{"compound": "zinc-blende CdSe", "space_group": "F-43m", "system": "+1% biaxial strain in the (001) plane", "method": "GGA-PBEsol", "electron effective mass m* [m₀]": 0.05, "measured": "CdSe (F-43m): electron mass = 0.119 m_e (film, doped, 10.5 nm, 4.2 K, cyclotron resonance)"}